First-principles data

Within QSGW, Al1 As1 O4 (F-43m) is found to have a computed band gap of 9.56 eV.

Cl2 Cu1 O2 Sn2 (C2/m) was studied in HISS, where its computed band gap equals 1.98 eV.

rocksalt MgSe was studied in DD-PBE0, where its computed band gap equals 2.69 eV. When MgSe (zinc blende, F-43m) is measured, the band gap is 4.05 eV (300 K).

Within DFT-PBEsol, Cu2 Lu2 S3 Se3 Sr2 (Cm) (+1.5% strain applied along the [010] axis) is found to have a computed band gap of 1.05 eV.

Within DFT-HSE06, Al3 Ca1 Ge1 (Cm) (fixed CaGa3Ge cell) is found to have a computed band gap of 0.00 eV.

Within DFT-HSE06, Cu1 Mg3 Ni2 (P-3m1) is found to have a computed band gap of 0.00 eV.

Ge3 Hf1 O12 Sr4 (P-1) was studied in evGW0@r²SCAN, where its computed band gap equals 4.79 eV.

Within DFT-HSE06, O4 Sc1 Ta1 (P21/c) is found to have a computed band gap of 4.21 eV.

InGa3BAs5 (R3m) was studied in HSE03, where its computed band gap equals 0.00 eV.

InP (P4/nmm) was studied in LDA (VWN), where its computed band gap equals 0.00 eV. In experiments on InP (zinc blende, F-43m), the band gap is 1.34 eV (300 K).

Y2Rh3Si (R-3m) was studied in HSE12s, where its computed band gap equals 0.00 eV.

Cs1 Nb1 Rb2 Se3 Te1 (Cm) was studied in DFT-r2SCAN, where its computed band gap equals 2.12 eV.

CaRh2O6 (P-31m) was studied in HSE12s, where its computed band gap equals 0.00 eV.

α-PbO2-type SnO2 (+2.4% equibiaxial strain in (001)) was studied in HSE12, where its computed band gap equals 3.34 eV. Experimentally, SnO2 (Pbcn) has a band gap of 3.74 eV (film, optical transmission).

Within HISS, Ba1 Ca1 Te2 (P4/mmm) is found to have a computed band gap of 2.58 eV.

Within HISS, O3 Pt1 Sr1 (Imma) (-2% equibiaxial strain in (100)) is found to have a computed band gap of 2.10 eV.

Within HISS, Mo1 Nb1 W4 (P3m1) is found to have a computed band gap of 0.00 eV.

F5 Sr1 Ti1 (C2/c) (at 3 GPa) was studied in GW (G0W0 from r²SCAN), where its computed band gap equals 4.27 eV.

Ca1 Cl4 Na2 (Cmmm) was studied in DFT (LDA), where its computed band gap equals 5.47 eV.

Within HSEsol, La2Ru4ZnGe3 (P-4m2) is found to have a computed band gap of 0.00 eV.

Within HSE12s, Cu1 Li1 S1 (Cmcm) is found to have a computed band gap of 2.26 eV. When Cu1 Li1 S1 (phase not stated) is measured, the optical gap is 2.0 eV (indirect transition assumed, sputtered film, optical transmission and reflection).

Within DFT (LDA), AlSc2In (P4/mmm) is found to have a computed band gap of 0.00 eV.

Within DFT-PBEsol, Cd1 Mg1 Sb4 Sn2 (I-4) is found to have a computed band gap of 0.00 eV.

Within HSEsol, Ba1 In1 Zn3 (I4mm) is found to have a computed band gap of 0.00 eV.

Within MS-PBEl, Ti3Sb (Cmcm) is found to have a computed band gap of 0.00 eV. Measurements on Ti3Sb (A15, Pm-3n) find a band gap of 0 eV (a metal, no gap).

Within r²SCAN0, Al2 Mg2 S2 Se3 (P-3m1) (-4.5% strain along the [1-100] axis, no transverse cell relaxation) is found to have a computed band gap of 2.92 eV.

Within HSE06@PBE, Ba2MgTeO6 (Fm-3m) is found to have a computed band gap of 3.83 eV.

LaNbS4 (I41/a) was studied in r²SCAN0, where its computed band gap equals 3.02 eV.

Within DFT-PBEsol, Au2 Ge1 La1 Zn1 (I-4m2) is found to have a computed band gap of 0.00 eV.

Within DFT-PBEsol, Cs1 F4 Tl1 Zn1 (I4mm) is found to have a computed band gap of 4.03 eV.

Within DSH, Li9 N1 Se3 (Pm-3m) is found to have a computed band gap of 3.90 eV.

C1 Ge1 Si1 Sn1 (Cc) (at 10 GPa) was studied in mBJ, where its computed band gap equals 0.40 eV.